First-principles data

Within r2SCAN+rVV10, orthorhombic Sc3GeTe2 (Fddd, orthorhombic) is found to have a volume of 23.8 A^3/atom.

delafossite silver indium oxide was studied in HSE06, where its volume equals 14.8 A^3/atom. Experiment gives it a volume of 14.63 Å³/atom (diffraction).

Within r2SCAN+rVV10, monoclinic BaSb3 (C2/m, monoclinic) is found to have a volume of 34.8 A^3/atom.

Within r²SCAN, monoclinic Zn5Al2S8 (C2, monoclinic) is found to have a volume of 20.2 A^3/atom.

Within r2SCAN+rVV10, trigonal Tl2SnSb2Te6 (P-31m, trigonal) is found to have a volume of 34.8 A^3/atom.

Be2Sn2AsP3 (C2) was studied in HSEsol, where its volume equals 19.9 A^3/atom.

Within PBEsol, tetragonal LiCoSn4 (I4/mcm, tetragonal) is found to have a volume of 19.6 A^3/atom.

Within r2SCAN+rVV10, rhombohedral Sr2PH (R-3m, rhombohedral) is found to have a volume of 26.0 A^3/atom.

double perovskite Ca2MgIrO6 was studied in r²SCAN, where its volume equals 11.5 A^3/atom.

tetragonal BaSr4Ti5O15 (P4/mmm, tetragonal) was studied in HSE06, where its volume equals 12.0 A^3/atom.

orthorhombic ScMnSi2 (Pbam, orthorhombic) was studied in r²SCAN, where its volume equals 14.8 A^3/atom.

orthorhombic NbWB2 (Amm2, orthorhombic) was studied in r²SCAN, where its volume equals 10.8 A^3/atom.